formula & space group & system & theory & remark & result & measured \\
\hline
In2S3 & No. 166 & - & rev-vdW-DF2 & - & strong optical absorption onset E_onset at 10 μm⁻¹ 2.261 eV; reflectivity at 589 nm 29.85 %; refractive index n (λ = 589 nm) 3.373; Im(ñ) at 589 nm 0.334; refractive index n (λ = 193 nm) 1.563; Im(ñ) at 193 nm 1.744 & In2S3 (γ, P-3m1): refractive index = 3.06 (300 K, As-doped) \\
NbAs & Cmcm & - & r2SCAN & - & atomic volume 17 Å3/atom & NbAs (I41md): volume = 17.39 Å³/atom (diffraction) \\
HfS2 & No. 29 & - & PBEsol & - & bulk modulus K 101 GPa & HfS2 (P-3m1): bulk modulus = 31.9 GPa \\
CeCu2Pb2 & No. 139 & - & LDA & - & mean density of states in a window of roughly ±0.2 eV centred on EF 2.731 states/eV per atom; spin polarization around the Fermi energy 86.54 %; maximum atom-resolved spin moment 0.880 μB & - \\
AuNaO2 & No. 63 & - & r2SCAN & - & computed Eg 1.5 eV & - \\
Cl6MgMn2 & No. 12 & - & r2SCAN+rVV10 & not the ground state; doubtful & hole effective mass (harmonic mean over directions) 2.701 m_0 & - \\
CCrMnSc2Si2 & No. 8 & ordered, space group Cm, 33% unlike pairs & MACE-MPA-0 (machine-learned potential) & - & atomic volume 14 Å3/atom & - \\
Ta2O5 & Pbam & +2% uniaxial strain along [100] & r2SCAN & - & atomic volume 17 Å3/atom & unstrained Ta2O5 (Pmmm): volume = 12.73 Å³/atom (diffraction) \\
O4TiV & No. 119 & - & HSE06 & - & net spin moment 0.2 μB/atom & - \\
As4CaMg5 & No. 164 & - & PET-MAD-S 1.6 (machine-learned potential) & - & lowest q = 0 optical phonon frequency ν_opt (minus sign if imaginary) 61.84 1/cm & - \\
Al3Co4Zn & No. 123 & at the lattice parameters of Co4ZnGa3 & r2SCAN & - & bulk modulus K 182 GPa & - \\
Ag3AsS4 & No. 31 & under 1.5 GPa pressure & HSE06 & - & longest As–X distance (X = first-shell neighbor) 2.181 Å; change in cell volume -2.891 % & - \\